AsSe2 [C2/m, no. 12], sheet, 1-layer / r²SCAN+D3(BJ) / electron effective mass m*: 0.36 m₀
ordered Cs0.75K0.25Cl [Cmmm, no. 65], V_Cs^{×} (site 2 of 2), supercell size: 32 atoms / PBEsol / total spin magnetic moment of the cell: 0.995 μ_B / maximum atom-resolved spin moment: 0.115 μ_B
V-W-Cr compound VWCr2 [P4/mmm, no. 123], Hf_W, substitution level 1/8 / HSE06 / substitution energy: 1.46 eV
Ir-Ni compound IrNi2 [I4/mmm, no. 139], Cu_Ni, substitution level 1/18 / optB86b-vdW / DOS within ~0.4 eV of E_F: 1.646 states/eV per atom
HfNb3C2N2 [Cm], (010) surface, 6.1 Å film / r²SCAN / work function: 4.02 eV
LaZrAs (lanthanum zirconium arsenide) [P4/nmm, no. 129], La_Zr^{×}, supercell size: 24 atoms / HSE06 / DOS within ~0.4 eV of E_F: 0.649 states/eV per atom
SnGe5Te6 [Pm, no. 6], Sb_Ge (site 3 of 3), substitution level 1/10 / PET-MAD-S 1.6 (machine-learned potential) / substitution energy: 0.22 eV
IrS2O8 [C2/m, no. 12] / rVV10 / maximum atom-resolved spin moment: 0.483 μ_B
ZrHfCSi(110) [P4/mmm, no. 123], thickness t = 5.0 Å / MS-B86bl / calculated energy gap: 0.00 eV
ordered Mo0.5W0.5Fe3Si2 [I4/mmm, no. 139] / SevenNet-l3i5 (machine-learned potential) / G_VRH: 74.63 GPa / Hill-averaged Young's modulus: 200.2 GPa / frequency of the highest optical mode at Γ in the computed cell: 366.6 1/cm / E_mix (ref. WFe3Si2 and MoFe3Si2, both P4/mmm): 2.899 meV per atom / Poisson's ratio (Voigt–Reuss–Hill average): 0.341 / longitudinal sound speed in the polycrystalline material: 6.017 km s⁻¹
Zr-Au compound Zr8Au [I4/mmm, no. 139], (100) face, thickness t = 14.3 Å / HISS / DOS within ~0.2 eV of E_F: 0.789 states/eV per atom
2H-TaS2 [P63/mmc, no. 194], sheet, layer count 4 / LDA / work function: 6.23 eV [measured: TaS2 (P63/mmc): work function = 5.6 eV]
Cs2NaVO4 (cesium sodium vanadium oxide) [P21/m, no. 11], (010) face, thickness t = 15.3 Å / HSE03+SOC (remark: doubtful: it includes the strain energy of another functional's geometry) / γ_surf: 0.31 J/m2
L21 InPd2Zr(110), thickness t = 4.6 Å / HSE06 / calculated energy gap: 0.00 eV [measured: bulk InPd2Zr (Heusler, Fm-3m): band gap = 0 eV (a metal, no gap)]
Zr-Nb-Co compound ZrNbCo4 [F-43m, no. 216], Zr_Co^{×}, 24-atom supercell, referenced to the pure elements / PET-OMat-S (machine-learned potential) / formation energy E_f: 1.33 eV
ordered Mg0.5Cd0.5S0.5Se0.5 [Pm, no. 6] / SevenNet-l3i5 (machine-learned potential) (remark: without LO-TO splitting) / highest-frequency Γ mode without LO–TO splitting: 316 1/cm
NaAg2InCl6 (sodium silver indium chloride) [R3, no. 146] / PBEsol / elastic stiffness constant C13: 26.57 GPa / elastic stiffness constant C33: 39.74 GPa / elastic stiffness constant C44: 7.69 GPa / Poisson's ratio (Voigt–Reuss–Hill average): 0.394
LaNiGe (lanthanum nickel germanide) [P63/mmc, no. 194], V_La^{×}, 24-atom supercell, referenced to the pure elements / r²SCAN / formation energy E_f: 4.62 eV
Ca-Y-Rh-Pd compound CaYRhPd [F-43m, no. 216], Au_Pd, substitution level 1/8 / r²SCAN / DOS within ~0.4 eV of E_F: 0.423 states/eV per atom
Bi2SSe2 [Pnma] / HSE06 / V/N: 28.1 Å3/atom
Ce2N2Se [P-3m1, no. 164] / HSE06 / calculated lowest direct band-gap energy E_dir: 1.961 eV
Co6Hf2ZrSi6 (cobalt hafnium zirconium silicide) [Fmmm, no. 69] / r²SCAN / DOS within ~0.4 eV of E_F: 0.486 states/eV per atom
2H-CuYO2(11-20) [P63/mmc, no. 194], thickness t = 5.3 Å / LDA / IP: 4.06 eV
Ba2CaMoO6 (barium calcium molybdenum oxide) [C2/m, no. 12], (010) face, thickness t = 5.9 Å / r²SCAN (remark: doubtful) / γ_surf: 0.97 J/m2
LaCsSTe [R3m, no. 160] / HISS / calculated lowest direct band-gap energy E_dir: 3.081 eV
Ta-Ir compound TaIr [P4/mmm, no. 123], Ta_Ir^{×}, supercell of 32 atoms, under tantalum-rich conditions / r²SCAN+SOC / formation energy E_f: 0.30 eV
ZrRhCuIn, (110) film, about 9 Å thick, with Co for the outermost Cu / vdW-DF3-opt2 / DOS within ~0.2 eV of E_F: 0.780 states/eV per atom
ordered Ba0.5Sr1.5GeAs2 [P21, no. 4] / HSEsol / median optical excitation energy: 3.664 eV
BaAl2O4 [P6322], Br substituting for O (5-fold site), 12.5% Br / PBEsol / total spin magnetic moment of the cell: 1 μ_B / maximum atom-resolved spin moment: 0.069 μ_B
Pd4Au3Al [I4/mmm], (100) surface, 4.1 Å film / HSE06 (remark: doubtful) / DOS within ~0.2 eV of E_F: 0.170 states/eV per atom
CaNi4Si2 (calcium nickel silicide) [P42/mnm, no. 136], (001) face, thickness t = 9.0 Å / r²SCAN / work function: 3.94 eV
LiLuS2 (lithium lutetium sulfide) [R-3m, no. 166], As_S, substitution level 1/14 / TASK / total spin magnetic moment of the cell: 1 μ_B / maximum atom-resolved spin moment: 0.358 μ_B